Calculated properties

HfZrTiMoSi8 [P2]; PBE; cell volume per atom: 15.1 Å³/atom
CrWSn2S8 [No. 25]; rev-vdW-DF2; cell volume per atom: 20.1 Å³/atom
GeC3 [No. 115]; PBE; cell volume per atom: 8.8 Å³/atom
AlIn2As2Sb [No. 44]; PET-OMat-S (machine-learned potential); cell volume per atom: 29.7 Å³/atom
Mg2SSe [R-3m]; PBEsol; cell volume per atom: 18.8 Å³/atom
ordered RuP0.5Sb0.5 [No. 31]; PBE; cell volume per atom: 15.9 Å³/atom
Ti4V4Mn4Fe3Co [I4mm]; SevenNet-0 (machine-learned potential); cell volume per atom: 12.3 Å³/atom
ScGaO3 [R-3]; PBEsol; cell volume per atom: 10.6 Å³/atom
ordered MgS0.6Se0.4 [No. 8]; PET-MAD-S 1.6 (machine-learned potential); cell volume per atom: 24.1 Å³/atom
ordered K0.5Rb0.5TaO3 [No. 12]; SevenNet-l3i5 (machine-learned potential); cell volume per atom: 16.8 Å³/atom
TiScBi2O6 [No. 146]; PBE; cell volume per atom: 13.3 Å³/atom
BaSrNb2O6 [Fm-3m]; SevenNet-l3i5 (machine-learned potential); cell volume per atom: 14.0 Å³/atom
CdCl2 [R-3m]; PBE+D3; cell volume per atom: 25.5 Å³/atom [observed: volume = 24.94 Å³/atom (diffraction)]
PdPtGe2 [No. 31]; MACE-MPA-0 (machine-learned potential); cell volume per atom: 16.6 Å³/atom
tetragonal strontium stannate; rigid-ion Morse (force field); cell volume per atom: 13.4 Å³/atom [observed: SrSnO3 (Pnma): volume = 13.13 Å³/atom (diffraction)]
rhombohedral cesium germanium chloride [No. 160]; PBE; cell volume per atom: 33.7 Å³/atom
InGaSSe [P-6m2]; PET-OMat-S+D3(BJ) (machine-learned potential); cell volume per atom: 25.3 Å³/atom
PdPtSi2 [No. 31]; LDA; cell volume per atom: 14.6 Å³/atom
MoReNi4 [C2/m]; PET-OMat-S (machine-learned potential); cell volume per atom: 12.2 Å³/atom
Ni3S2 (nickel subsulfide) [No. 155]; PBE; cell volume per atom: 13.5 Å³/atom [observed: volume = 13.60 Å³/atom (diffraction)]
ReTe2 (rhenium ditelluride) [No. 205]; PET-MAD-S 1.6 (machine-learned potential); cell volume per atom: 23.0 Å³/atom
Pb6Se2STe3 [No. 8]; PBEsol; cell volume per atom: 30.3 Å³/atom
Hf2TiZrS8 [P2/m]; MACE-MPA-0+D3(BJ) (machine-learned potential); cell volume per atom: 21.0 Å³/atom
3R-WS2 [R3m]; optB88-vdW; cell volume per atom: 18.4 Å³/atom [observed: volume = 17.74 Å³/atom (diffraction)]